Calculated properties

diarsenic trioxide (As<sub>2</sub>O<sub>3</sub>) (space group P321), (20-21) face by r2SCAN+rVV10 → ionization potential (IP) 5.72 eV
RbK2I2 (rubidium potassium iodide) (space group P4/nmm), (110) face by r2SCAN+rVV10 → γ<sub>surf</sub> 0.15 J/m2
InTi<sub>2</sub>RuO<sub>5</sub> (space group Pmma) by r2SCAN+U → mean atomic volume 13.4 A^3/atom
mohite (dicopper tin trisulfide) by r2SCAN+rVV10 → formation energy from the elements -0.43 eV atom⁻¹; vs experimental value: formation enthalpy -0.4557 eV/atom (powder, measured enthalpy of 2CuS + SnS reaction)
Ti<sub>3</sub>Se (space group Pm-3n) by r2SCAN meta-GGA (remark: the magnetic order is undecided) → net magnetization 0.00 μB/atom
YMnO2(BO3) (space group Pnna) by r2SCAN+U → mean atomic volume 10.8 A^3/atom
ReBe2 (space group P6/mmm) by r2SCAN meta-GGA → modulus of elasticity in shear 173 GPa, E 414 GPa
VNiB (space group F-43m) by r2SCAN meta-GGA → D<sub>calc</sub> 6.39 g/cm^3, E<sub>compound</sub> − E<sub>competing</sub> phases 428 meV atom⁻¹, atomization energy per atom 5.36 eV atom⁻¹, total DOS at the Fermi energy 0.96 per eV per atom
CaSn4 (space group R-3m) by r2SCAN meta-GGA → net magnetization 0.00 μB/atom
La<sub>2</sub>YCuO<sub>5</sub> (space group C2/m) by r2SCAN meta-GGA → mean atomic volume 16.9 A^3/atom
NaMn<sub>3</sub>CrTe<sub>5</sub> (space group Ama2) by r2SCAN meta-GGA → largest local moment 4.36 μB, saturation magnetization 0.00 T, min(E<sub>non</sub>-FM) − E<sub>FM</sub> -53 meV per magnetic atom
Be<sub>23</sub>Si<sub>5</sub>N<sub>22</sub> (space group Pmm2), (010) face by r2SCAN meta-GGA → ionization potential (IP) 5.69 eV
Mo<sub>3</sub>C<sub>2</sub> (space group R-3c) by r2SCAN with the coupling to phonons → electronic specific heat coefficient γ calculated with r2SCAN 25.41 mJ/(mol K²)
Ca<sub>4</sub>HfSi<sub>4</sub>O<sub>14</sub>·5H<sub>2</sub>O (space group P1) by the RPA on the volume (on r2SCAN's orbitals) → volume in the random-phase approximation 10.11 A^3/atom
Co<sub>2</sub>Al<sub>2</sub>S<sub>5</sub> (space group Pm) by r2SCAN+rVV10 → min(E<sub>non</sub>-FM) − E<sub>FM</sub> -165 meV per magnetic atom
NbCr<sub>2</sub>C<sub>2</sub> (space group P-3m1) by GGA-PBEsol → modulus of elasticity in shear 82 GPa, E 227 GPa
ZnNiFeGaO<sub>5</sub> (space group P3m1) by r2SCAN+U → formation energy from the elements -1.65 eV atom⁻¹
diindium pentatelluride(I) by HSE06, with r2SCAN's spin-orbit correction → calculated cell absorber E<sub>g</sub> 1.23 eV
LuMn<sub>2</sub>GaGe (space group I4mm) by r2SCAN meta-GGA → D<sub>calc</sub> 8.11 g/cm^3, atomization energy per atom 3.98 eV atom⁻¹, total DOS at the Fermi energy 0.489 per eV per atom
SrB4O7 (space group C2) by HSE06 hybrid DFT → formation energy from the elements -2.72 eV atom⁻¹; vs experimental value: SrB4O7 (orthorhombic, Pmn21): formation enthalpy -3332.6 kJ/mol (298 K)
SrLa2MnO6 (space group P21/m) by r2SCAN+U → calculated electronic band gap 1.01 eV
Mn<sub>2</sub>MoO<sub>6</sub> (space group P-1) by r2SCAN+U → mean atomic volume 11.8 A^3/atom
BeSnBi<sub>2</sub> (space group I4/mmm) by r2SCAN+rVV10 → D<sub>calc</sub> 8.69 g/cm^3, E<sub>compound</sub> − E<sub>competing</sub> phases 381 meV atom⁻¹, atomization energy per atom 2.73 eV atom⁻¹, total DOS at the Fermi energy 0.47 per eV per atom
FeAlTeO<sub>6</sub> (space group P-42<sub>1</sub>m) by HSE06 hybrid DFT → calculated smallest direct band-gap energy E<sub>g</sub>,dir 3.45 eV
Ti<sub>2</sub>VN<sub>3</sub> (space group P2/c) by r2SCAN meta-GGA → bulk modulus K 277 GPa
CsEuMgF<sub>6</sub> (space group Imma), (110) face by r2SCAN+rVV10 (remark: perhaps lowered by a distortion) → γ<sub>surf</sub> 0.58 J/m2
VSb<sub>2</sub>O<sub>4</sub> (space group P4<sub>2</sub>/mbc) by r2SCAN meta-GGA → formation energy from the elements -1.70 eV atom⁻¹
RbLiCl2 (space group P41212) by PBE0 (remark: the crystal is unstable) → ESW width vs Li 3.78 V
BaAuAs (space group P6<sub>3</sub>/mmc), (10-12) face by r2SCAN meta-GGA → vacuum work function 3.09 eV
Ho<sub>2</sub>Te<sub>5</sub>O<sub>13</sub> (space group P-1) by r2SCAN+rVV10 → D<sub>calc</sub> 6.56 g/cm^3, E<sub>compound</sub> − E<sub>competing</sub> phases 6 meV atom⁻¹
Mn<sub>4</sub>NH<sub>3</sub> (space group Pm-3m), double counting: fixed, bands: pbesol, kelvin: 600 by PBEsol+DMFT at 600 K with a fixed double counting → magnetic-ion share of the DMFT DOS at the gap edge where that share is smaller (0 if gapless or if a wide band sets the gap) 0.00 %, average long-lived magnetic moment of the Mn atoms from DMFT 2.66 μB
NbMn6Os3 (space group R32) by r2SCAN meta-GGA → modulus of elasticity in shear 68 GPa, E 176 GPa